{"compound": "Cr5O6", "space_group": "Cmmm", "method": "r²SCAN+U", "maximum magnetic moment on an individual atom [μ_B]": 2.97, "spontaneous magnetization [T]": 0.00, "magnitude of the spin polarisation of the Fermi-level density of states [%]": 0.0, "ferromagnetic stabilization energy relative to the lowest competing magnetic order [meV per magnetic atom]": -117}
{"compound": "rhombohedral TiGdC₂", "space_group": "R3̄m, no. 166", "method": "DFT-PBE", "maximum magnetic moment on an individual atom [μ_B]": 6.84, "spontaneous magnetization [T]": 0.00, "magnitude of the spin polarisation of the Fermi-level density of states [%]": 0.0, "ferromagnetic stabilization energy relative to the lowest competing magnetic order [meV per magnetic atom]": -2}
{"compound": "monoclinic Al₂Fe₃Ag₅S₁₀", "space_group": "C2, no. 5", "method": "DFT-r2SCAN", "maximum magnetic moment on an individual atom [μ_B]": 3.50, "spontaneous magnetization [T]": 0.00, "ferromagnetic stabilization energy relative to the lowest competing magnetic order [meV per magnetic atom]": -342}
{"compound": "monoclinic CuCrO₄ (copper chromate)", "space_group": "C2/c, no. 15", "method": "r²SCAN+U", "maximum magnetic moment on an individual atom [μ_B]": 0.61, "spontaneous magnetization [T]": 0.00, "ferromagnetic stabilization energy relative to the lowest competing magnetic order [meV per magnetic atom]": -1}
{"compound": "YFe4Si2", "space_group": "Pnnm", "method": "DFT-r2SCAN", "maximum magnetic moment on an individual atom [μ_B]": 2.58, "spontaneous magnetization [T]": 1.07, "magnitude of the spin polarisation of the Fermi-level density of states [%]": 24, "ferromagnetic stabilization energy relative to the lowest competing magnetic order [meV per magnetic atom]": 8}
{"compound": "BiMnO3", "space_group": "C2/c", "method": "DFT-r2SCAN", "maximum magnetic moment on an individual atom [μ_B]": 3.80, "spontaneous magnetization [T]": 0.76, "magnitude of the spin polarisation of the Fermi-level density of states [%]": 100, "ferromagnetic stabilization energy relative to the lowest competing magnetic order [meV per magnetic atom]": 53, "experiment": "saturation moment per atom = 0.72 μB (monoclinic distorted perovskite, ceramic, 5 K, magnetometry); BiMnO3 (monoclinic perovskite, C2): ordered moment = 3.2 μB (for Mn, 20 K, neutron powder diffraction)"}
{"compound": "hexagonal Ni₄Co₉Fe₂Gd₃", "space_group": "P6/mmm, no. 191", "method": "DFT-r2SCAN", "maximum magnetic moment on an individual atom [μ_B]": 7.29, "spontaneous magnetization [T]": 0.01, "magnitude of the spin polarisation of the Fermi-level density of states [%]": 66, "ferromagnetic stabilization energy relative to the lowest competing magnetic order [meV per magnetic atom]": -55}
{"compound": "rhombohedral TcMnO₃", "space_group": "R3̄, no. 148", "method": "r²SCAN+U", "maximum magnetic moment on an individual atom [μ_B]": 4.09, "spontaneous magnetization [T]": 0.00, "ferromagnetic stabilization energy relative to the lowest competing magnetic order [meV per magnetic atom]": -40}
{"compound": "orthorhombic IrRhFe", "space_group": "Amm2, no. 38", "method": "DFT-r2SCAN", "maximum magnetic moment on an individual atom [μ_B]": 3.17, "spontaneous magnetization [T]": 0.00, "magnitude of the spin polarisation of the Fermi-level density of states [%]": 0.0, "ferromagnetic stabilization energy relative to the lowest competing magnetic order [meV per magnetic atom]": -94}
{"compound": "cubic PdFeKF₆", "space_group": "F4̄3m, no. 216", "method": "r²SCAN+U", "maximum magnetic moment on an individual atom [μ_B]": 4.01, "spontaneous magnetization [T]": 0.26, "ferromagnetic stabilization energy relative to the lowest competing magnetic order [meV per magnetic atom]": 71}
{"compound": "tetragonal Co₂LaSe₂", "space_group": "I4/mmm, no. 139", "method": "DFT-r2SCAN", "maximum magnetic moment on an individual atom [μ_B]": 1.24, "spontaneous magnetization [T]": 0.00, "magnitude of the spin polarisation of the Fermi-level density of states [%]": 0.0, "ferromagnetic stabilization energy relative to the lowest competing magnetic order [meV per magnetic atom]": -19}
{"compound": "tetragonal MnS (manganese(II) sulfide)", "space_group": "P4/nmm, no. 129", "method": "DFT-PBE", "maximum magnetic moment on an individual atom [μ_B]": 3.37, "spontaneous magnetization [T]": 0.00, "ferromagnetic stabilization energy relative to the lowest competing magnetic order [meV per magnetic atom]": -308.1, "experiment": "MnS (α, Fm-3m): ordered moment = 5 μB (for Mn, 4.2 K)"}
{"compound": "orthorhombic CoLi₂Br₄", "space_group": "Cmmm, no. 65", "method": "r²SCAN+U", "maximum magnetic moment on an individual atom [μ_B]": 2.68, "spontaneous magnetization [T]": 0.00, "ferromagnetic stabilization energy relative to the lowest competing magnetic order [meV per magnetic atom]": -2}
{"compound": "FeCoIr2", "space_group": "Pmm2", "method": "DFT-r2SCAN", "maximum magnetic moment on an individual atom [μ_B]": 3.08, "spontaneous magnetization [T]": 0.00, "magnitude of the spin polarisation of the Fermi-level density of states [%]": 0.0, "ferromagnetic stabilization energy relative to the lowest competing magnetic order [meV per magnetic atom]": -116}
{"compound": "LuThBi", "space_group": "P4/nmm", "method": "r²SCAN+rVV10", "remark": "the magnetic order is undecided", "maximum magnetic moment on an individual atom [μ_B]": 0.20, "spontaneous magnetization [T]": 0.04, "magnitude of the spin polarisation of the Fermi-level density of states [%]": 12, "ferromagnetic stabilization energy relative to the lowest competing magnetic order [meV per magnetic atom]": -0.3}
{"compound": "RbKCu2F6", "space_group": "P4/m", "method": "DFT-HSE06", "maximum magnetic moment on an individual atom [μ_B]": 0.81, "spontaneous magnetization [T]": 0.00, "ferromagnetic stabilization energy relative to the lowest competing magnetic order [meV per magnetic atom]": -29}
{"compound": "monoclinic CoCs₂O₃", "space_group": "Cm, no. 8", "method": "r²SCAN+U", "maximum magnetic moment on an individual atom [μ_B]": 2.88, "spontaneous magnetization [T]": 0.00, "ferromagnetic stabilization energy relative to the lowest competing magnetic order [meV per magnetic atom]": -6}
{"compound": "tetragonal Fe₃KO₄", "space_group": "I4̄2d, no. 122", "method": "r²SCAN+U", "maximum magnetic moment on an individual atom [μ_B]": 3.71, "spontaneous magnetization [T]": 0.00, "ferromagnetic stabilization energy relative to the lowest competing magnetic order [meV per magnetic atom]": -170}
{"compound": "Gd2LuPd2", "space_group": "R-3", "method": "DFT-r2SCAN", "maximum magnetic moment on an individual atom [μ_B]": 7.18, "spontaneous magnetization [T]": 0.00, "magnitude of the spin polarisation of the Fermi-level density of states [%]": 0.0, "ferromagnetic stabilization energy relative to the lowest competing magnetic order [meV per magnetic atom]": -15}
{"compound": "orthorhombic RuCoRe₂", "space_group": "Pmm2, no. 25", "method": "DFT-r2SCAN", "maximum magnetic moment on an individual atom [μ_B]": 1.23, "spontaneous magnetization [T]": 0.00, "magnitude of the spin polarisation of the Fermi-level density of states [%]": 0.0, "ferromagnetic stabilization energy relative to the lowest competing magnetic order [meV per magnetic atom]": -57}
{"compound": "monoclinic W₂HI₂Br₃", "space_group": "Cm, no. 8", "method": "r²SCAN+U+rVV10", "maximum magnetic moment on an individual atom [μ_B]": 1.11, "spontaneous magnetization [T]": 0.00, "ferromagnetic stabilization energy relative to the lowest competing magnetic order [meV per magnetic atom]": -116}
{"compound": "rhombohedral FeAgCl₃", "space_group": "R3c, no. 161", "method": "DFT-r2SCAN", "maximum magnetic moment on an individual atom [μ_B]": 3.50, "spontaneous magnetization [T]": 0.00, "ferromagnetic stabilization energy relative to the lowest competing magnetic order [meV per magnetic atom]": -53}
{"compound": "orthorhombic USr₇Ge₈", "space_group": "Cmm2, no. 35", "method": "DFT-PBE", "maximum magnetic moment on an individual atom [μ_B]": 2.70, "spontaneous magnetization [T]": 0.00, "magnitude of the spin polarisation of the Fermi-level density of states [%]": 0.0, "ferromagnetic stabilization energy relative to the lowest competing magnetic order [meV per magnetic atom]": -8}
{"compound": "EuY2S4", "space_group": "I-42d", "method": "DFT-r2SCAN", "remark": "the magnetic order is undecided", "maximum magnetic moment on an individual atom [μ_B]": 6.75, "spontaneous magnetization [T]": 0.54, "ferromagnetic stabilization energy relative to the lowest competing magnetic order [meV per magnetic atom]": 0.0}
{"compound": "Cr2SeSBr", "space_group": "Pnma", "method": "DFT-r2SCAN", "maximum magnetic moment on an individual atom [μ_B]": 3.35, "spontaneous magnetization [T]": 0.00, "ferromagnetic stabilization energy relative to the lowest competing magnetic order [meV per magnetic atom]": -12.3}
{"compound": "tetragonal SnYb₂GdN", "space_group": "P4/mmm, no. 123", "method": "DFT-r2SCAN", "maximum magnetic moment on an individual atom [μ_B]": 6.97, "spontaneous magnetization [T]": 0.00, "magnitude of the spin polarisation of the Fermi-level density of states [%]": 0.0, "ferromagnetic stabilization energy relative to the lowest competing magnetic order [meV per magnetic atom]": -5}
{"compound": "tetragonal KF₂", "space_group": "I4/mmm, no. 139", "method": "PBE0", "maximum magnetic moment on an individual atom [μ_B]": 0.48, "spontaneous magnetization [T]": 0.22, "ferromagnetic stabilization energy relative to the lowest competing magnetic order [meV per magnetic atom]": 0.0}
{"compound": "monoclinic VMnO₄", "space_group": "Pc, no. 7", "method": "r²SCAN+U", "maximum magnetic moment on an individual atom [μ_B]": 3.31, "spontaneous magnetization [T]": 0.77, "ferromagnetic stabilization energy relative to the lowest competing magnetic order [meV per magnetic atom]": 7}
{"compound": "monoclinic VMnKO₄", "space_group": "P2₁/c, no. 14", "method": "r²SCAN+U", "maximum magnetic moment on an individual atom [μ_B]": 3.97, "spontaneous magnetization [T]": 0.00, "ferromagnetic stabilization energy relative to the lowest competing magnetic order [meV per magnetic atom]": -10}
{"compound": "UIr2Be2", "space_group": "I4/mmm", "method": "DFT-r2SCAN", "maximum magnetic moment on an individual atom [μ_B]": 2.21, "spontaneous magnetization [T]": 0.00, "magnitude of the spin polarisation of the Fermi-level density of states [%]": 0.0, "ferromagnetic stabilization energy relative to the lowest competing magnetic order [meV per magnetic atom]": -23.8}
{"compound": "CaSm3C", "space_group": "R3m", "method": "DFT-r2SCAN", "remark": "4f moments left out; the magnetic order is undecided", "maximum magnetic moment on an individual atom [μ_B]": 0.24, "spontaneous magnetization [T]": 0.08, "magnitude of the spin polarisation of the Fermi-level density of states [%]": 16}
{"compound": "cubic CrNiCsF₆", "space_group": "F4̄3m, no. 216", "method": "DFT-PBE", "maximum magnetic moment on an individual atom [μ_B]": 2.46, "spontaneous magnetization [T]": 0.43, "ferromagnetic stabilization energy relative to the lowest competing magnetic order [meV per magnetic atom]": 16.8}